Calculated properties

At the AM05+U level, Pb2HfO6 (No. 162) shows a theoretical direct gap E_g,dir of 1.097 eV.

Experiment gives Ta2SrO6 (orthorhombic, Pnma) a band gap of 4.4 eV. According to DD-RSH-CAM, Ta2SrO6 (No. 123) has a theoretical direct gap E_g,dir of 5.055 eV.

At the HSE06+D3(BJ) level, InAlGa2TeSe3 (Cm) (+1.6% biaxial strain in the (100) plane, other dimensions held) shows a theoretical direct gap E_g,dir of 1.193 eV, an E_strained − E_unstrained of 4.561 meV atom⁻¹ and an average in-plane stress (σ_xx + σ_yy)/2 (tensile > 0) of 1.686 GPa.

At the DFT-HSE06 level, GaB2P2Sb (No. 156) shows a theoretical direct gap E_g,dir of 1.179 eV, a hole effective mass m_h* harmonically averaged over directions of 0.240 mₑ, a G_H of 88.14 GPa, a Hill-averaged Young's modulus of 209.5 GPa, a C11 of 229.9 GPa and a C12 of 51.57 GPa.

At the DFT-r2SCAN level, AgLiS (No. 216) shows a theoretical direct gap E_g,dir of 0.678 eV.

At the DFT-HSE06 level, Cd2MgSe3 (No. 156) shows a theoretical direct gap E_g,dir of 1.924 eV.

When In0.5Al0.5N (alloy, wurtzite, P63mc) is measured, the optical gap is 2.56 eV (film, sputtered on sapphire, degenerate n-type 10^20-10^21 cm-3, Burstein-Moss shifted). According to DFT (LDA), ordered In0.5Al0.5N (No. 31) has a theoretical direct gap E_g,dir of 1.189 eV.

At the DFT-HSE06 level, Cd3S2Se (No. 31) shows a theoretical direct gap E_g,dir of 1.745 eV.

According to r2SCAN-L, CdHgBeSe3 (No. 44) has a theoretical direct gap E_g,dir of 0.730 eV.

At the DFT-HSE06 level, ordered Cs0.5Li0.5CuBr2 (No. 23) (+1% uniaxial strain along [100]) shows a theoretical direct gap E_g,dir of 4.285 eV.

In the lab, MoO3 (orthorhombic alpha-MoO3, Pnma) shows a smallest direct gap of 3.2 eV (nanostructure, diffuse reflectance spectroscopy). At the DFT-HSE06 level, MoO3 (P63) (+1.2% biaxial strain in the (10-10) plane) shows a theoretical direct gap E_g,dir of 3.881 eV.

In the lab, BaS3 (P-421m) shows an optical gap of 2.6 eV (give or take 0.1, at room temperature, from a Tauc plot of transmittance, on a polycrystalline film). At the vdW-DF-C09 level, BaS3 (P-421m) (+1.5% biaxial strain in the (001) plane) shows a theoretical direct gap E_g,dir of 1.304 eV.

At the SCAN level, Zn2STe (P-4m2) shows a theoretical direct gap E_g,dir of 1.310 eV.

At the DFT-HSE06 level, ordered Sc0.25In0.5Al0.25N (No. 166) (+1.2% biaxial strain in the (0001) plane) shows a theoretical direct gap E_g,dir of 2.942 eV.

At the DFT-HSE06 level, Cs4OI2 (I4/mmm) shows a theoretical direct gap E_g,dir of 2.010 eV.

In the lab, Ga3AlN4 (alloy, P63mc) shows a band gap of 3.95 eV (film, 106 nm, 300 K, spectroscopic ellipsometry). According to DFT-HSE06, Ga3AlN4 (R3m) has a theoretical direct gap E_g,dir of 3.448 eV.